With AM05, we obtain for Hf2VC2N [#44] (in the unit cell of Hf2NbC2N) a density of states within about 0.2 eV of the Fermi level of 0.444 states/eV per atom.
Calculations on ordered Cd0.75Zn0.25S [#215] with Stillinger-Weber (force field) yield a volume of 24 Å³ per atom.
With r2SCAN+SOC, we obtain for Hf6RuRh [I4/mmm] a volume of 19 Å³ per atom.
Calculations on TlAuSe [#129] with BEEF-vdW (remark: doubtful: it relaxed to a cell whose proportions differ from the given one's by over 8%) yield a lowest optical phonon at the zone centre (negative if imaginary) of -67.39 cm⁻¹.
With vdW-DF-cx, we obtain for Au5Zn4Ge [P4/mmm] (remark: doubtful: it includes the strain energy of another functional's geometry) a formation energy of -0.2 eV per atom.
With WC, we obtain for a sheet of SnMgSSe (+1.5% biaxial strain in its plane) a mean electron effective mass of 0.22 electron masses.
With DD-RSH-CAM, we obtain for AgCd2GaS4 [#31] (ε_biax = -1.5% in the (001) plane) a computed band gap of 2.6 eV. As measured, unstrained AgCd2GaS4 (Pmn21) has a band gap of 2.28 eV (single crystal, 297 K, optical absorption edge).
Calculations on ordered NaBr0.5I0.5 [#166] with HSE yield a volume of 30 Å³ per atom.
Calculations on Hf4Pt3Co [#6] with HSE yield a formation energy of -1.0 eV per atom.
With r²SCAN, we obtain for ordered Mg2Si0.5Ge0.5O4 [#216] (ε_biax = -0.75% in the (001) plane) a computed smallest direct gap of 4.857 eV.
Calculations on TiCr5Ge2 [#115] (at 12 GPa) with GGA-PBEsol yield a volume of 12 Å³ per atom.
With rev-vdW-DF2, we obtain for C4H5BrClN3 [#2] a computed band gap of 2.3 eV.
Calculations on SnPtSe4 [#74] with PET-OMat-S (machine-learned potential) (remark: without LO-TO splitting) yield a highest zone-center phonon frequency of 220 cm⁻¹.
Calculations on Ti2AgAl3 [#194] with GAM yield a density of states within about 0.4 eV of the Fermi level of 0.854 states/eV per atom, a spin polarisation near the Fermi level of -5.84 % and a largest spin moment on one atom of 0.251 μB.
Calculations on La2Ru2CPb2 [C2/m] with r²SCAN yield a shortest distance from C to its first shell of neighbours of 1.856 Å and a longest distance from C to its first shell of neighbours of 1.856 Å.
With HSE, we obtain for RbAlS2 [Ama2] a computed smallest direct gap of 4.299 eV, a median energy of the optical transitions of 8.489 eV and an energy relative to the Immm structure of -4.90 meV/atom.
Calculations on UPd2Si2 [#139] with rVV10 (remark: doubtful: it includes the strain energy of another functional's geometry) yield a formation energy of -0.6 eV per atom.
With r²SCAN, we obtain for BaRu2SiP [#107] a lattice constant a of 4.156 Å, a lattice constant c of 11.68 Å, a density of 6.560 g/cm³, a mean distance to the nearest neighbour of 2.548 Å, a shortest distance from Ru to its first shell of neighbours of 2.310 Å and a longest distance from Ru to its first shell of neighbours of 2.345 Å.
With MS2, we obtain for Cs2KVBr6 [#225] (remark: doubtful: the average over energy may be far from the value at the Fermi level itself, and can even change the other way) a density of states within about 0.2 eV of the Fermi level of 0.785 states/eV per atom.
With r²SCAN, we obtain for Sc3TiSn2N2 [#156] a density of states within about 0.2 eV of the Fermi level of 0.384 states/eV per atom.
Calculations on ordered Ga0.5Al0.5As0.75Sb0.25 [#160] (in the unit cell of Ga2Al2P3Sb) with evGW0@r2SCAN yield a computed smallest direct gap of 1.649 eV.
Calculations on ZrTiCrC [#187] with GGA-PBEsol yield a density of states within about 0.2 eV of the Fermi level of 1.093 states/eV per atom, a spin polarisation near the Fermi level of -26.09 % and a largest spin moment on one atom of 0.590 μB.
Calculations on Mo3Pt5 [#123] with PBEsol+DMFT yield a largest lasting moment of a d shell in the paramagnet of 0.153 μB, a largest instantaneous moment of a d shell of 1.772 μB and a mass enhancement of the quasiparticles of 1.085.
With MACE-MPA-0 (machine-learned potential), we obtain for Ni8N [#225] (uniaxial [001] strain of +1.5%) an energy relative to the unstrained cell of 1.223 meV/atom and a uniaxial stress, positive in tension of 2.554 GPa.
With HSE, we obtain for CsMnC3N3 [#225] (uniaxial [111] strain of -2.25%) a largest spin moment on one atom of 1.800 μB.
Calculations on V2CuGa [#40] with RPA@r2SCAN yield a formation energy of 0.0 eV per atom.
With HSE, we obtain for Sr5Ba [#123] (in the unit cell of Sr5Ca) a computed band gap of 0.0 eV.
With GGA-PBEsol, we obtain for TaTi3V6W2 [#166] (R-3m-ordered, unlike-pair fraction 12%) a density of states within about 0.4 eV of the Fermi level of 1.510 states/eV per atom and an energy relative to the R3m order of 1.564 meV/atom.
Calculations on HfV2In [#123] with r²SCAN (remark: not the ground state; doubtful) yield a formation energy of 0.1 eV per atom.
Calculations on Cs2LiScCl6 [#225] with TPSS yield a volume of 28 Å³ per atom. When Cs2LiScCl6 (R-3m) is measured, the volume is 27.66 Å³/atom (diffraction).
Calculations on Cu3Au-type Pt3Sn (uniaxial [111] strain of -2%) with PET-OMAD-S (machine-learned potential) yield an energy relative to the unstrained cell of 3.871 meV/atom and a uniaxial stress, positive in tension of -3.881 GPa.
With HSE, we obtain for Pb4CdTe5 [#139] (+2% biaxial strain in (001), no Poisson relaxation) a mean distance to the nearest neighbour of 3.091 Å, a shortest distance from Cd to its first shell of neighbours of 2.971 Å and a longest distance from Cd to its first shell of neighbours of 3.294 Å.